{"formula": "WCu5 intermetallic", "sg": "R32, rhombohedral", "xc": "MACE-MPA-0 (machine-learned potential)", "remark": "without LO-TO splitting", "maximum zone-center phonon frequency (no LO-TO splitting) [1/cm]": 223}
{"formula": "Ga2O3", "sg": "R-3", "xc": "GGA-PBEsol", "remark": "without LO-TO splitting", "maximum zone-center phonon frequency (no LO-TO splitting) [1/cm]": 663, "experimental value": "Ga2O3 (C2/m): highest zone-centre phonon 767 cm⁻¹ (at room temperature, by Raman scattering, on a single crystal)"}
{"formula": "B4PAsSb2", "sg": "Pmm2, orthorhombic", "xc": "r²SCAN", "remark": "without LO-TO splitting", "maximum zone-center phonon frequency (no LO-TO splitting) [1/cm]": 706}
{"formula": "Sr2SnTe3Se", "sg": "Ama2, orthorhombic", "xc": "r²SCAN", "remark": "without LO-TO splitting", "maximum zone-center phonon frequency (no LO-TO splitting) [1/cm]": 208}
{"formula": "Ga2SeTe2", "sg": "Imm2, orthorhombic", "xc": "PET-MAD-S 1.6 (machine-learned potential)", "remark": "without LO-TO splitting", "maximum zone-center phonon frequency (no LO-TO splitting) [1/cm]": 261}
{"formula": "IrPd intermetallic", "sg": "P-6m2, hexagonal", "xc": "r²SCAN", "remark": "without LO-TO splitting", "maximum zone-center phonon frequency (no LO-TO splitting) [1/cm]": 206}
{"formula": "Al4AsSb3", "sg": "Amm2", "xc": "PET-MAD-S 1.6 (machine-learned potential)", "remark": "without LO-TO splitting", "maximum zone-center phonon frequency (no LO-TO splitting) [1/cm]": 345}
{"formula": "Ta2NbAsP2", "sg": "Amm2, orthorhombic", "case": "uniaxial strain ∥ [001]: -3%, transverse dimensions constant", "xc": "GGA-PBEsol", "remark": "without LO-TO splitting", "maximum zone-center phonon frequency (no LO-TO splitting) [1/cm]": 389}